Simulation summary

formula & symmetry & system & experiment & method & remark & result \\
\hline
Hg2GeSe4(1 0 1) slab & Fddd & - & - & r2SCAN+rVV10 & - & VBM depth below vacuum 5.61 eV \\
InFeO3 & Pnma & - & InFeO3 (P63/mmc): volume 11.67 Å³/atom (296 K, diffraction) & r2SCAN+U & - & volume per atom 10.8 Å³ per atom \\
B3AsSe2 & R3m & - & - & optB88-vdW & - & D_calc 4.65 g/cc; formation energy with respect to competing phases 78 meV/atom \\
Lu2IBr5 & R3m & - & - & r²SCAN & - & volume per atom 49.8 Å³ per atom \\
Ga4Al2P4S3 & Cmc21 & - & - & HSE06 & - & volume per atom 21.4 Å³ per atom \\
SrLu3AlSiO9 & P21/c & - & - & HSE06 & - & computed bandgap energy 5.86 eV \\
AgGe2Br5(3 1 2) slab & C2/m & - & - & r2SCAN+rVV10 & perhaps lowered by a distortion & surface energy γ 0.23 J/m² \\
Ag2AlBO4 & I-4 & - & - & HSE06 & - & computed direct band gap 2.87 eV; computed band gap with SOC 2.44 eV \\
DyInI3Br & P21/c & - & - & HSE06 & 4f levels left out & computed direct band gap 3.39 eV; computed band gap with SOC 3.28 eV \\
Cr3C2N(11-21) slab & P-62m & no spin & - & r²SCAN & - & surface energy γ 3.45 J/m² \\
VZrPbNaO6 & R3m & start: r²SCAN & - & G0W0@r2SCAN & - & minimum direct gap from r²SCAN-based G₀W₀ 3.34 eV; difference between the direct and fundamental band gaps (G0W0 from r2SCAN) 0.00 eV \\
Mg4K10Ge4S17 & P-4b2 & - & - & HSE06 & - & net spin moment 0.00 μB/atom \\
V3SiC2 & P6_3/mmc & - & - & r²SCAN & - & signed spin polarisation of the current (majority +, minority −) 0.00 %; smallest principal value of the plasma frequency tensor 2.72 eV; maximum plasma frequency over all directions 4.80 eV; resistivity–mean free path product 10.4 10⁻¹⁶ Ω m²; minimum ρλ over the transport axes 8.4 10⁻¹⁶ Ω m²; resistivity scaling figure of merit ρ0 × λ (worst axis) 19.1 10⁻¹⁶ Ω m² \\
TiGeO4 & Cmmm & - & - & HSE06 & - & computed direct band gap 2.91 eV; computed band gap with SOC 2.91 eV \\
NdCrOSeS & C2/m & - & - & r²SCAN & - & D_calc 6.07 g/cc; formation energy with respect to competing phases 9 meV/atom \\
Pd3MnMg2Te3 & Imm2 & - & - & r²SCAN & the magnetic order is undecided & maximum magnetic moment on an individual atom 4.36 μ_B; net magnetization 0.00 T; modulus of the electron spin polarization P(EF) 0.00 %; energy of the lowest non-ferromagnetic order relative to the ferromagnetic state -3 meV per magnetic atom \\
Ba3SiO & P6_3/m & - & - & HSEsol & - & ion-clamped dielectric constant 11.50; lowest zone-centre optical mode frequency 55 1/cm; highest phonon frequency at Γ with the non-analytical term correction 379 1/cm; average frequency ω_avg of the polar lattice vibrations 122 1/cm \\
Sr4Ge3O10 & I4/mmm & - & - & DD-RSH-CAM with spin-orbit coupling & - & computed bandgap energy 4.22 eV \\
Mg2LiN2 & P-3m1 & - & - & r²SCAN & - & volume per atom 10.5 Å³ per atom \\
As2Se3 (diarsenic triselenide) & C2/m & - & As2Se3 (amorphous): optical gap 1.7 eV (optical absorption edge) & DD-r2SCANH with spin-orbit coupling & - & computed bandgap energy 0.94 eV \\
ZnAlON & I212121 & - & - & r2SCANh & - & ion-clamped dielectric constant 4.05; lowest zone-centre optical mode frequency 165 1/cm; highest phonon frequency at Γ with the non-analytical term correction 886 1/cm \\
Ti5Sc2Ge2N10 & P2/m & - & - & r2SCAN+rVV10 & - & lowest plasma energy Ep over electric-field directions 0.21 eV; ratio of the two largest principal plasma energies (smaller/larger) 0.91; solar absorptivity of a planar surface 51 %; visible light transmission (VLT) at 10 nm film thickness 73 %; negative of the ratio of the real to the imaginary part of the permittivity at 633 nm 0.00; reflectivity at 633 nm 14 % \\
osarsite (OsAsS) & P21/c & - & band gap 1.3 eV (powder, 300 K, optical) & HSE06 & - & computed bandgap energy 1.92 eV \\
NaC6(0001) slab & P-6m2 & - & - & r²SCAN & - & surface energy γ 0.09 J/m² \\
In6Cu3TlSiTe13 & P1 & - & - & r2SCAN+rVV10 & - & D_calc 5.78 g/cc; formation energy with respect to competing phases 38 meV/atom; energy of cohesion 3.15 eV/atom \\
Al4Be16Rh3Ru & P3m1 & - & - & r²SCAN & - & heat of formation -0.55 eV/atom \\
Sc2H2S & P-3m1 & - & - & r²SCAN & - & r2SCAN square-wire resistivity ρ (w = 8 nm, T = 300 K) 32.6 μΩ-cm \\
N2H8K10NaZn6RhF28 & P1 & - & - & r2SCAN+rVV10 & - & rigidity modulus 25 GPa; Young's modulus 66 GPa \\
GeSiB5(1 0 1) slab & C2/m & - & - & r2SCAN+rVV10 & - & surface energy γ 2.60 J/m² \\
matlockite-type barium hydride chloride & - & - & - & HSE06 & - & computed direct band gap 4.44 eV; computed band gap with SOC 4.44 eV \\
La4BiPdSe3 & R3m & (11-20) surface & - & r2SCAN+rVV10 & - & surface energy γ 0.77 J/m² \\
Ir2B & P6_3/mmc & - & - & the bands' velocities (r2SCAN, with PBEsol's spin-orbit correction) & - & plasma frequency (r2SCAN, with any SOC correction) 7.16 eV \\